DFT results

Within r2SCAN meta-GGA, In2Ga4AlP7 (space group Imm2) (remark: without LO-TO splitting) is found to have a top optical phonon of 452 cm⁻¹.
Within DFT-LDA, SnInTe₃ (space group P-31m) is found to have a lowest optical phonon at the zone centre (negative if imaginary) of 25.37 cm⁻¹.
Within DFT-LDA, LaLuSi2O7 (space group C2) is found to have a mean electron mass of 0.54 electron masses.
n = 3 Ruddlesden–Popper Ti₃Sr₄O₁₀ (ε_biax = -0.5% in the (001) plane) was studied in DFT (PBEsol), where its static permittivity equals 183. Experimentally, unstrained Ti3Sr4O10 (Ruddlesden-Popper n=3, I4/mmm) has a static permittivity of 76.1 (ceramic, 300 K, dielectric measurement).
VB₂ (space group R-3m) (ε_[0001] = +0.8%, uniaxial) was studied in rSCAN, where its density of states within about 0.2 eV of the Fermi level equals 0.192 states/eV per atom.
TiTaSi2 (space group Immm) was studied in r2SCAN meta-GGA, where its density of states within about 0.2 eV of the Fermi level equals 0.421 states/eV per atom, its mean Fermi velocity equals 6.013 10⁵ m/s, its Drude plasma energy (mean over directions) equals 5.520 eV and its resistivity times mean free path, ρλ (mean over directions) equals 11.61 10⁻¹⁶ Ω m².
InSc₄SiC₂ (space group P-6m2) was studied in HSE12s, where its computed band gap equals 0.0 eV.
Au₃Nb₄ (space group P6/mmm) (in the unit cell of Nb₄Cu₃) was studied in r2SCAN meta-GGA (remark: doubtful), where its density of states within about 0.2 eV of the Fermi level equals 0.700 states/eV per atom.
Within r2SCAN meta-GGA, ordered Sn₀.₁₂₅Ge₀.₁₂₅Si₀.₇₅ (space group Amm2) is found to have a lattice constant a of 3.958 Å, a lattice constant b of 7.931 Å, a lattice constant c of 11.24 Å, a density of 3.388 g/cm³ and a mean distance to the nearest neighbour of 2.394 Å.
Within r2SCAN meta-GGA, AlB2-type HfB₂ (space group P6/mmm) (ε_[1-100] = +2%, uniaxial) is found to have a mean transverse strain of -0.298 %.
Within r2SCAN meta-GGA, In4Ga2As3Sb3 (space group P3m1) is found to have an energy of formation of -0.2 eV per atom.
ScInN2 (space group P3m1) was studied in PET-OMat-S (machine-learned potential), where its elastic constant C44 equals 49.81 GPa, its Poisson's ratio (Hill average) equals 0.325, its longitudinal speed of sound in a polycrystal equals 6.202 km/s, its transverse speed of sound in a polycrystal equals 3.158 km/s and its elastic Debye temperature equals 424.5 K.
Within SG4, Zn₂Be₃SeTe₄ (space group R3m) is found to have a volume of 23 Å³ per atom.
Within HSEsol, Pt₈Co (space group I4/mmm) (under 5 GPa pressure) is found to have a volume of 14 Å³ per atom.
Within MGGAC, Sn₂CN₄ (space group Aea2) (ε_[001] = +1.2%, uniaxial) is found to have a computed band gap of 2.5 eV.
chalcopyrite ZnGeAs₂ was studied in HSE06 hybrid DFT, where its lowest optical phonon at the zone centre (negative if imaginary) equals 74.19 cm⁻¹.
Nb₂MgO₆ (space group C2/m) (in the unit cell of MgV₂O₆) was studied in r2SCAN meta-GGA, where its lowest optical phonon at the zone centre (negative if imaginary) equals 113.0 cm⁻¹.
MoWCSi (space group Pmm2) was studied in MS0, where its energy of formation equals 0.2 eV per atom.
Within r2SCAN meta-GGA, SnIn₂ZnO₆ (space group R3) (+2.4% uniaxial deformation along [0001], cell otherwise fixed) is found to have a computed smallest direct gap of 1.857 eV.
In₃LiSb₂Te₂ (space group P-4m2) was studied in DFT (PBEsol), where its volume equals 33 Å³ per atom.
Sc2Au3In2 (space group R-3m) was studied in HSE06 hybrid DFT, where its volume equals 21 Å³ per atom.
Sn3GeO8 (space group Immm) was studied in r2SCAN meta-GGA, where its static permittivity equals 12.
Fe2PtPd (space group P4/mmm) (+0.8% biaxial strain in the (001) plane) was studied in r2SCAN meta-GGA, where its volume equals 14 Å³ per atom.
SnSrBa (space group F-43m) was studied in GLLB-SC, where its computed band gap equals 1.0 eV.